Computed values

Q: What does DFT-r2SCAN give for hexagonal Ba1 Ga1 H1 Si1 (P6_3/mmc)?
A: The formation energy per atom is -0.51 eV/atom.

Task: estimate the r2SCANh result for ZnB2P2S (Cc).
Answer: calculated bandgap 2.29 eV

Q: What does r2SCAN+D3 give for triclinic F13 Na1 Sb4 (P1)?
A: The atomic volume is 15.7 A^3/atom.

Task: estimate the r2SCAN+U result for orthorhombic sodium tetratungstate (Na2W4O13) (Fmm2).
Answer: net magnetic moment μ 0.00 μB per atom

Task: estimate the r2SCAN+rVV10 result for alpha-gold monoselenide.
Answer: theoretical density 9.75 g cm⁻³, E_hull (compound itself excluded from the hull) -54 meV/atom, cohesive energy per atom 3.34 eV/atom and total DOS at the Fermi energy 0.10 per eV per atom

Q: What does DFT-r2SCAN give for tetragonal HfIr2Pd intermetallic (P4/mmm)?
A: The net magnetic moment μ is 0.00 μB per atom.

Q: What does DFT-PBE give for trigonal Ti4Ta5Ru9 intermetallic (P-3m1)?
A: The calculated bandgap is 0.00 eV.

Task: estimate the r2SCAN+rVV10 result for rhombohedral Ca1 Cl1 O1 (R-3m) (treated as non-magnetic).
Answer: theoretical density 2.65 g cm⁻³, cohesive energy per atom 4.16 eV/atom and total DOS at the Fermi energy 2.132 per eV per atom

Task: estimate the an estimate of Eu²⁺'s light (r2SCAN+U ΔSCF and a learned potential's force constants) result for cubic calcium difluoride (CaF2) (Fm-3m).
Answer: estimated energy difference between the Eu(II) absorption and emission maxima 0.12 eV and predicted full width at half maximum of Eu²⁺ emission at 300 K 145 meV

Q: What does DFT-HSE06 give for cubic tricesium antimonide?
A: The calculated smallest direct band-gap energy E_g,dir is 1.72 eV.
When Cs3Sb (alloy, Fd-3m) is measured, the band gap is 1.6 eV (300 K).

Task: estimate the DFT-r2SCAN result for orthorhombic Li2NdPt3In3 intermetallic (Amm2) (remark: 4f moments left out).
Answer: net magnetic moment μ 0.00 μB per atom

Q: What does DFT-r2SCAN give for hexagonal Zr2NiGa3 intermetallic (P6_3/mmc)?
A: The maximum on-site magnetic moment is 0.49 Bohr magnetons, the saturation magnetization is 0.21 T, the Fermi-level spin polarization magnitude is 42 % and the energy of the lowest non-ferromagnetic order relative to the ferromagnetic state is 20 meV per magnetic atom.

Q: What does DFT-PBE give for monoclinic CeOsZn11 intermetallic (C2/m)?
A: The maximum on-site magnetic moment is 0.71 Bohr magnetons, the saturation magnetization is 0.00 T, the Fermi-level spin polarization magnitude is 0.0 % and the energy of the lowest non-ferromagnetic order relative to the ferromagnetic state is -4 meV per magnetic atom.

Q: What does r2SCAN+U give for monoclinic MnPa2O6 (manganese protactinium oxide) (C2/c)?
A: The formation energy per atom is -3.57 eV/atom.

Task: estimate the r2SCAN+U result for tetragonal Tl2MnI6 (thallium manganese iodide) (P4/mnc).
Answer: net magnetic moment μ 0.33 μB per atom

Task: estimate the DFT (LDA) result for tetragonal KNi2Te2 (potassium nickel telluride) (I4/mmm).
Answer: net magnetic moment μ 0.00 μB per atom